First-principles data

Formula  Symmetry  System  Functional  Remark  Result  experiment
Li4TeO5  P-1  -4.5% (010) biaxial strain  DFT (PBE)  -  average electron effective mass 0.70 mₑ  -
Fe2CoAu  P4/mmm  -4.5% (110) biaxial strain  DFT (PBE)  doubtful  c-axis lattice parameter 5.366 Å  -
TiZrS4  P-3m1  lattice parameters set to HfZrS4 values  DFT (PBEsol)  -  calculated energy gap 0.32 eV  -
Cd3ZnSe4  Pmc21  -  Stillinger-Weber (force field)  -  volume per atom 26.4 Å³ per atom  -
BaHgPb  C2/m  +4.5% (001) biaxial strain  r2SCAN meta-GGA  -  strain energy 25.18 meV atom⁻¹; half-trace of the in-plane stress tensor (compression negative) 2.524 GPa  -
Cs2ZrWCl6  P-3m1  -  MACE-MPA-0 (machine-learned potential)  doubtful: it relaxed to a cell whose proportions differ from the given one's by over 8%  formation energy -1.39 eV/atom  -
fluorite-type SnO2  -  -  DFT-LDA  -  formation energy -1.91 eV/atom  SnO2 (P42/mnm): formation enthalpy = -577.6 kJ/mol (298 K)
CdZnSn2O6  R3  -  SevenNet-l3i5 (machine-learned potential)  -  single-crystal elastic constant C44 20.91 GPa; polycrystalline Poisson's ratio ν (Hill average) 0.369; isotropic aggregate VP 5.193 km s⁻¹; polycrystalline shear wave velocity 2.362 km s⁻¹; Debye temperature from elastic constants 339.6 K  -
Ge4STeSe2  Pm  -0.5% biaxial strain in the (001) plane  rVV10  doubtful: the k-points may have missed a band edge, or a crossing of bands  average electron effective mass 0.28 mₑ  -
Ga2GeSiO7  Cm  -  GW (G₀W₀@PBE)  -  calculated lowest direct band-gap energy E_dir 5.125 eV  -
BaSrHf2O6  P4/mmm  -  HSE06@PBE  -  calculated energy gap 5.45 eV  -
Ga3AlS6  Cm  -  SevenNet-0 (machine-learned potential)  -  lowest zone-center optical phonon frequency (negative if imaginary) 54.50 cm-1  -
La2RuAlO6  P4/mmm  under 3 GPa  DFT (PBEsol)  -  net magnetization 0.02 μ_B/atom  -
palmierite-type Ba3Nb2O8  -  +4.5% [1-100] uniaxial strain  MACE-MPA-0 (machine-learned potential)  -  volume per atom 18.8 Å³ per atom  unstrained Ba3Nb2O8 (R-3m): volume = 17.29 Å³/atom (diffraction)
WMoIrCoCu4  Amm2  -1% (001) biaxial strain  PET-OMat-S (machine-learned potential)  -  strain energy 2.160 meV atom⁻¹; half-trace of the in-plane stress tensor (compression negative) -2.659 GPa  -
MgZnO2  P4/mmm  -  r²SCANh  -  calculated energy gap 3.27 eV  Mg0.5Zn0.5O (alloy): band gap = 4.5 eV (film, metastable solid solution)
BaCrO2  P4/mmm  -  DFT (PBE)  -  net magnetization 0.00 μ_B/atom  -
TiSiO4  Cmmm  -  DFT (PBE)  -  maximum distance from O to its first-shell neighbors 2.020 Å  -
InAl3N4  Pm  on the lattice of InGa3N4  DFT (PBE)  -  static relative permittivity 11.0  -
Al2PAs  P3m1  +1% [0001] uniaxial strain  DFT (PBE)  -  hole eff. mass (directional harmonic avg.) 0.362 mₑ  -
MgZn5O6  P-3m1  -3% strain along [11-20], no Poisson relaxation  DFT (PBE)  -  average nearest-neighbor distance ⟨dNN⟩ 2.125 Å; shortest O–neighbor distance in the first coordination shell 2.094 Å; maximum distance from O to its first-shell neighbors 2.187 Å  -
MoSn2S6  R-3  -1% [0001] uniaxial strain  DFT-LDA  -  calculated energy gap 0.00 eV  -
GaAs  -  -1.5% (001) biaxial strain  DFT (PBEsol)  without LO-TO splitting  maximum zone-center phonon frequency (no LO-TO splitting) 269 cm-1  unstrained GaAs (F-43m): highest zone-centre phonon = 268.2 cm⁻¹ (far-infrared ellipsometry)
CsRbI8  Pc  -2% (001) biaxial strain  PET-MAD-S 1.6 (machine-learned potential)  -  volume per atom 46.1 Å³ per atom  -